formula & space group & case & theory & remark & result & expt. \\
\hline
Cd2Hg3Te5 & R3m & - & hybrid DFT (HSE06) & - & volume 35 Å³ per atom & - \\
Pt$_{5}$Al$_{3}$ & No. 65 & - & hybrid DFT (HSE06) & - & computed band gap 0.0 eV & - \\
Ir$_{2}$RhAl$_{3}$ & No. 65 & biaxial ε$_{∥}$ = -1%, (001) plane & hybrid DFT (HSE06) & without LO-TO splitting & highest zone-center phonon 381 cm⁻¹ & - \\
TlLiCu2Br4 & I222 & - & hybrid DFT (HSE06) & - & density 4.596 g/cm³; mean distance to the nearest neighbour 2.472 Å; lattice constant a 6.828 Å; lattice constant b 8.087 Å; lattice constant c 8.612 Å; mean distance from the Tl site to its 8 nearest neighbours 3.545 Å & - \\
NaSbO$_{2}$ (sodium antimonite) & No. 15 & - & LDA (VWN) & - & computed band gap 1.4 eV & - \\
Sc2AsS & C2/m & - & DFT (LDA) & - & density of states within about 0.4 eV of the Fermi level 0.419 states/eV per atom & - \\
Y$_{3}$C$_{2}$ & No. 166 & - & r2SCAN+rVV10 & - & formation energy -0.5 eV per atom & - \\
PdPt$_{5}$ & No. 12 & - & DFT (PBEsol) & - & density of states within about 0.2 eV of the Fermi level 1.764 states/eV per atom & - \\
SrMgAgSn$_{2}$ & No. 119 & - & DFT (PBEsol) & - & formation energy -0.5 eV per atom & - \\
Cd$_{3}$SeS$_{2}$ & No. 36 & - & B3LYP & doubtful: it includes the strain energy of another functional's geometry & energy of mixing from CdS and CdSe in the P63mc structure 2.880 meV/atom & - \\
YFe$_{2}$SiP & No. 107 & - & TM & - & density of states within about 0.2 eV of the Fermi level 0.538 states/eV per atom & - \\
Mg$_{2}$GeO$_{4}$ (magnesium orthogermanate) & No. 36 & pressurized to 5 GPa & MACE-MPA-0 (machine-learned potential) & - & volume 9 Å³ per atom & Mg2GeO4 (Fd-3m) at ambient pressure: volume 10.01 Å³/atom (diffraction) \\